Computed values

Calculations on LiK2BiBr6 (R-3) (on the lattice of LiK2BiCl6) with HSE06 yield a calculated band gap of 4.04 eV.

Calculations on tetragonal AgSn (P4/nmm) with AM05 yield a calculated band gap of 0.00 eV.

With HSE06, we obtain for GaP a calculated band gap of 2.28 eV. Measurements on GaP (F-43m) find a band gap of 2.26 eV (300 K).

Calculations on Al2SiTe (I-42d) (+2.25% shear strain between [001] and [100]) with HSE06 yield a calculated band gap of 1.52 eV.

With r²SCAN0, we obtain for cubic ordered Sr3Sn0.5Ge0.5O (Fm-3m) a calculated band gap of 0.95 eV.

With revTPSS, we obtain for cubic Zn2Si (Fm-3m) a calculated band gap of 0.00 eV.

With r²SCANh, we obtain for monoclinic TiSnTe2Se2 (C2) a calculated band gap of 0.80 eV.

With HSE06, we obtain for half-Heusler HfPtGe (at a pressure of 10 GPa) a calculated band gap of 1.66 eV.

With HSE06, we obtain for Lu2Al2GaN5 (R-3m) (-1.2% uniaxial strain along [1-100]) a calculated band gap of 2.15 eV.

With HSE06, we obtain for orthorhombic ordered TiRh2Si0.5Ge0.5 (Cmmm) (-0.75% isotropic strain within the (001) plane) a calculated band gap of 0.00 eV.

Calculations on tetragonal Hg2ZnSe2Te (I-4m2) with revPBE0 yield a calculated band gap of 0.91 eV.

Calculations on rhombohedral ordered Mg0.5Cd0.5S0.5Te0.5 (R3m) with GW (G₀W₀@r²SCAN) yield a calculated band gap of 1.96 eV.

With PBEsol, we obtain for Sc3Pd2Ag (P4/mmm) a calculated band gap of 0.00 eV.

With PBEsol, we obtain for rhombohedral ordered PbS0.4Se0.6 (R3m) a calculated band gap of 0.57 eV.

Calculations on tetragonal CaSiAs2 (I-42d) with AM05 yield a calculated band gap of 1.03 eV.

With PBE0-1/3, we obtain for orthorhombic Rb2VCl3F (Immm) (uniaxially strained by +0.8% along [001]) (remark: not the ground state) a calculated band gap of 5.27 eV.

With HSE12, we obtain for orthorhombic Ba2Ag3Ga (Pmm2) a calculated band gap of 0.00 eV.

With HSE06, we obtain for TiO2-B (uniaxially strained by +0.5% along [010]) a calculated band gap of 4.35 eV. In experiments on TiO2 (TiO2 (B), C2/m), the band gap is 3.0 eV (n-type).

Calculations on NaPbTeF (P4/nmm) (at 6 GPa) with TASK yield a calculated band gap of 2.10 eV.

With WC, we obtain for tetragonal TaAsO5 (P4/n) a calculated band gap of 3.58 eV.

With rVV10, we obtain for monoclinic YAgS2 (C2) a calculated band gap of 1.27 eV.

With HSE06, we obtain for monoclinic Cu2MnSnOSe3 (Cm) (remark: doubtful) a calculated band gap of 0.57 eV.

Calculations on monoclinic ordered SrZn0.5Cd0.5OS (Cm) with PBEsol yield a calculated band gap of 2.05 eV.

With HSE06, we obtain for hexagonal PbZnSSe (P63mc) (at a pressure of 3 GPa) a calculated band gap of 1.03 eV.